Computed values

Task: estimate the r2SCAN result for In2LiMg in Pmm2.
Answer: magnetic moment per atom 0.00 μ_B/atom

Q: What does HSE06 give for β-O2Pt in Pnnm?
A: The calculated band gap E_g is 1.81 eV.
Experiment gives O2Pt (P-3m1) a band gap of 1.3 eV (film, optical).

Q: What does r2SCAN give for cubic antiperovskite CuMn3N?
A: The transport spin polarisation P_t is 46 %, the smallest unscreened plasma frequency for any polarisation direction is 3.21 eV, the free-carrier plasma frequency along the direction where it is highest is 3.21 eV, the resistivity × mean free path (ρλ) is 20.8 10⁻¹⁶ Ω m², the resistivity–mean free path product along the most favorable axis is 20.8 10⁻¹⁶ Ω m² and the worst-axis ρλ product is 20.8 10⁻¹⁶ Ω m².

Task: estimate the r2SCAN result for Ba3O5Zr in Pmm2.
Answer: magnetic moment per atom 0.00 μ_B/atom